First-principles data

P2O3 [Fd-3m]; DFT (LDA); electron band mass 2.92 m0
MoCo2B4 [Immm], (010) plane strained biaxially by +1.5%; DFT-PBEsol; unit-cell edge length a 3.052 Å; lattice constant b 3.001 Å; cell parameter along the c axis 12.55 Å; ρ 7.427 g/cm^3; mean nearest-neighbour distance 1.951 Å; shortest bond length from B to its first coordination sphere 1.810 Å; vs lab value: MoCo2B4 (Immm): a = 3.013, b = 3.072, c = 12.524 Å (single crystal, 293 K, single-crystal X-ray diffraction, on the paper's own axes)
MnFeCo2Pt2Ni2 [P4/mmm]; DFT-r2SCAN (remark: doubtful: it relaxed to a cell whose proportions differ from the given one's by over 8%); average volume per atom 13 A^3/atom
BN [P63/mmc], started as NiAs type; rev-vdW-DF2; energy difference ΔE with respect to the wurtzite phase 1751 meV/atom
ZrTi2N3 [P-3m1], (0001) plane strained biaxially by +3%; DFT-PBEsol; lattice strain Δd/d_0 of the (0001) planes -2.267 %
AlBSb2 [R3m]; DFT (LDA); formation energy from the elements 0.3 eV atom⁻¹
bcc Fe [Im-3m]; DFT-PBE; K_0 188 GPa; vs lab value: bulk modulus 160 GPa (approximate value)
La4B2N5 [C2/m], uniaxial strain ε = -0.8% along [100]; WC; calculated band-gap energy 0.0 eV